cubic Li3Bi (Fm-3m) | DFT (PBE) (remark: without LO-TO splitting) | highest phonon wavenumber at q = 0 (without LO–TO splitting) 317 cm-1
Co-Au-Al compound CoAuAl (Pm), at 2.5 GPa | DFT-LDA | density of electronic states g(E) within roughly 0.4 eV on either side of the Fermi level 0.932 states/eV per atom | spin polarization ratio near the Fermi energy -48.58 % | maximum atom-resolved spin moment 1.015 Bohr magnetons
WTiO₄ (tungsten titanium oxide) (Cmmm), uniaxially strained by -1% along [001] | DFT (PBEsol) | atomic volume 10.7 Å3/atom
Ni₂InSb (nickel indium antimonide) (P2₁), at 12 GPa | MACE-MPA-0 (machine-learned potential) | atomic volume 15.2 Å3/atom
ordered LiCd₀.₅Zn₀.₅P (R3m), under biaxial strain of +1% in the (0001) plane | HSE06@PBE | theoretical Eg (direct) 1.761 eV
Cu2GaScO4 (P-3m1) | DFT (PBEsol) | CBM effective mass 0.46 m_e
CsB₂C₆ (Amm2), uniaxially strained by +0.8% along [010] | WC (remark: doubtful: the k-mesh, or the interpolation on it, may be too coarse) | density of electronic states g(E) within roughly 0.2 eV on either side of the Fermi level 0.235 states/eV per atom
AlGaSe₃ (aluminum gallium selenide) (R32) | MACE-MPA-0 (machine-learned potential) | atomic volume 21.6 Å3/atom
RbTiOSe (Pmm2) | SevenNet-0 (machine-learned potential) (remark: doubtful: it relaxed to a cell whose proportions differ from the given one's by over 8%; without LO-TO splitting) | highest phonon wavenumber at q = 0 (without LO–TO splitting) 434 cm-1
Cs₂AuCoF₆ (cesium gold cobalt fluoride) (Fm3̄m) | DFT (PBEsol) | heat of formation -1.92 eV/atom
zirconium mononitride (P6₃/mmc), uniaxially strained by +0.5% along [0001] | AM05 | atomic volume 11.8 Å3/atom [experiment: unstrained ZrN (Fm-3m): volume 11.99 Å³/atom (diffraction)]
Ca₄SbBiO (I4mm) | MACE-MPA-0 (machine-learned potential) | VRH shear modulus G 31.16 GPa | Young's modulus (Voigt–Reuss–Hill average) 75.52 GPa | C11 89.80 GPa | C12 25.98 GPa | C13 23.56 GPa | C33 70.10 GPa
Sr2AlTaO6 (P4/mmm) | DFT (PBEsol) (remark: doubtful) | orientationally averaged effective hole mass (harmonic average) 1.242 m_e
MnGeO₂ (P4mm) | LDA+U | density of electronic states g(E) within roughly 0.2 eV on either side of the Fermi level 0.247 states/eV per atom | ⟨vF⟩ 4.149 10⁵ m/s | spin polarization ratio near the Fermi energy -40.15 % | maximum atom-resolved spin moment 4.146 Bohr magnetons
NbPtS₂Se₂ (P3m1) | r²SCAN+rVV10 | density of electronic states g(E) within roughly 0.2 eV on either side of the Fermi level 0.395 states/eV per atom
SnGeSe4, sheet | DFT (PBEsol) | VBM depth below vacuum 5.73 eV
10H-zinc sulphide, at 3 GPa | DFT (PBE) | cell parameter a 3.798 Å | unit-cell edge length c 31.04 Å | density 4.173 g/cm³ | mean NN distance 2.326 Å | shortest bond length from Zn to its first coordination sphere 2.325 Å | largest Zn–ligand distance in the first coordination shell 2.330 Å [experiment: ZnS (wurtzite 10H, P63mc) at ambient pressure: a = 3.824, c = 31.2 Å; ZnS (α, P63mc) at ambient pressure: density 3.98 g/cm³ (300 K)]
Pd-Fe compound PdFe (P6̄m2) | LAK | atomic volume 14.7 Å3/atom
wurtzite GaAs (P63mc), +3% biaxial strain in the (0001) plane | DFT (PBE) | strain energy Es 17.60 meV atom⁻¹ | average in-plane stress (tensile positive) 3.842 GPa
TaNbSe8 (P422) | DFT (PBEsol) | density 6.821 g/cm³ | mean NN distance 2.560 Å | cell parameter a 5.888 Å | unit-cell edge length c 6.359 Å | average Se-site bond length (5 nearest neighbors) 2.778 Å
ordered HfSe₁.₅Te₀.₅ (P3m1) | PBE+D3(BJ) | density 7.905 g/cm³ | mean NN distance 2.698 Å | cell parameter a 3.742 Å | unit-cell edge length c 12.50 Å | average Hf-site bond length (6 nearest neighbors) 2.718 Å
Al₃B₅N₈ (Cm), +2% [100] uniaxial strain, lateral dimensions fixed | HSE06@PBE | theoretical Eg (direct) 4.705 eV
Ti₃NbN₄ (titanium niobium nitride) (P4/mmm) | DFT (PBE) | atomic volume 9.9 Å3/atom
Sb₂Se₂Te (R3̄m), under biaxial strain of +2% in the (0001) plane | PBE+D3(BJ) | atomic volume 28.3 Å3/atom [experiment: unstrained Sb2Se2Te (R3m): volume 28.79 Å³/atom (diffraction)]